| Formula | Symmetry | Case | observed | Method | Remark | Result |
|---|---|---|---|---|---|---|
| nickel thiogallate | C2/m, #12 | - | - | rev-vdW-DF2 | - | shortest distance from Ga to its first shell of neighbours 2.237 Å; longest distance from Ga to its first shell of neighbours 2.342 Å |
| Gd2InO2 | I4/mmm, #139 | - | - | PBEsol+U+SOC | - | magnetic moment 2.89 μB per atom |
| Ti7Ga2O6 | C2/m, #12 | - | - | DFT (LDA) | - | density of states within about 0.4 eV of the Fermi level 0.460 states/eV per atom |
| La2AsN | P4/mmm, #123 | +2.4% [110] uniaxial strain | - | PBEsol+D3 | - | energy relative to the unstrained cell 6.914 meV/atom; uniaxial stress, positive in tension 3.923 GPa |
| Y2AuMg | Fm-3m, #225 | cell parameters taken from Y2AuZn | - | PET-MAD-S 1.6 (machine-learned potential) | - | longitudinal speed of sound in a polycrystal 3.972 km/s; transverse speed of sound in a polycrystal 1.873 km/s; elastic Debye temperature 221.3 K |
| Ba2PdS | P4/mmm | - | - | hybrid DFT (HSE06) | - | volume 33.6 Å³ per atom |
| PuGe3 | Pm-3m, #221 | - | - | DFT (LDA) | not the ground state | mean Fermi velocity 2.065 10⁵ m/s; spin polarisation near the Fermi level 59.66 %; shear modulus (Hill average) 62.49 GPa; Young's modulus (Hill average) 154.8 GPa; elastic constant C11 170.6 GPa; elastic constant C12 63.03 GPa |
| Ru2ZnGa | I4/mmm, #139 | - | - | DFT (PBEsol) | - | density of states within about 0.4 eV of the Fermi level 0.937 states/eV per atom; highest zone-centre vibration of the computed cell 236.3 cm⁻¹ |
| MnRu2Sb | Fm-3m | - | - | SevenNet-0 (machine-learned potential) | - | volume 15.3 Å³ per atom |
| Mg3Pd4Pb2 | P-3m1, #164 | - | - | MACE-MPA-0 (machine-learned potential) | - | formation energy -0.45 eV per atom |
| lanthanum carbide | Fm-3m, #225 | - | LaC2 (I4/mmm): volume = 16.95 Å³/atom (diffraction) | DFT (PBEsol) | - | volume 17.1 Å³ per atom |
| YbScRh2Te2 | P-4m2, #115 | ε_biax = -0.5% in the (001) plane | - | PET-OMat-S (machine-learned potential) | - | volume 21.6 Å³ per atom |